DFT results

Task: estimate the r2SCAN meta-GGA result for ordered AgInSe1.5Te0.5 [No. 5].
Answer: energy of formation -0.49 eV per atom

Task: estimate the rVV10 result for SeO2 [P42/mbc] (-2% biaxial strain in the (001) plane).
Answer: energy relative to the unstrained cell 2.508 meV/atom and mean in-plane stress, positive in tension -1.415 GPa

Q: What does DFT (PBEsol) give for Cu2ZnBr4 [No. 121]?
A: The volume is 24.4 Å³ per atom.

Q: What does DFT (PBEsol) give for Fe2Ni [No. 227]?
A: The lowest optical phonon at the zone centre (negative if imaginary) is 100.3 cm⁻¹.

Q: What does vdW-DF3-opt1 give for ordered Cd0.2Zn0.8S0.2Se0.8 [No. 160]?
A: The mean electron mass is 0.08 electron masses.

Task: estimate the revTPSS result for Zr3N2S [No. 194].
Answer: density of states within about 0.4 eV of the Fermi level 0.304 states/eV per atom

Task: estimate the PET-OMat-S (machine-learned potential) result for TiIr2Al [No. 225] (remark: without LO-TO splitting).
Answer: top optical phonon 298 cm⁻¹

Task: estimate the vdW-DF3-opt2 result for AsSeBr [No. 11].
Answer: bulk modulus 24 GPa

Task: estimate the non-SCC DFTB (tight binding) result for SiC [No. 156] (under uniaxial strain of -1.5% in the [11-20] direction) (remark: without LO-TO splitting).
Answer: top optical phonon 829 cm⁻¹
Experimentally, unstrained SiC (3-layer polytype, F-43m) has a highest zone-centre phonon of 795 cm⁻¹ (Raman).

Q: What does GAM give for TiTaGaC [No. 164] (+1.5% biaxial strain parallel to (0001))?
A: The density of states within about 0.2 eV of the Fermi level is 0.289 states/eV per atom, the energy relative to the unstrained cell is 6.516 meV/atom and the mean in-plane stress, positive in tension is 5.274 GPa.

Task: estimate the mBEEF result for Rb4PdPtH4 [No. 65].
Answer: hole mass (harmonic mean over directions) 0.809 m_e

Task: estimate the DFT-LDA result for Pt2CdB [No. 164].
Answer: volume 13.9 Å³ per atom

Task: estimate the DFT (PBEsol) result for Cs3Ag3P2 [No. 166].
Answer: elastic Debye temperature 134.3 K

Q: What does rVV10 give for Br2ICl [No. 12] (+1.5% biaxial strain parallel to (001)) (remark: doubtful: it relaxed to a cell whose proportions differ from the given one's by over 8%)?
A: The energy relative to the unstrained cell is 0.798 meV/atom and the mean in-plane stress, positive in tension is 0.266 GPa.

Q: What does DFT (PBEsol) give for Y3PdIn2 [No. 164]?
A: The energy of formation is -0.60 eV per atom.

Task: estimate the BEEF-vdW result for GeSi8C [R3m] (on the lattice of SnSi8C).
Answer: density of states within about 0.2 eV of the Fermi level 0.043 states/eV per atom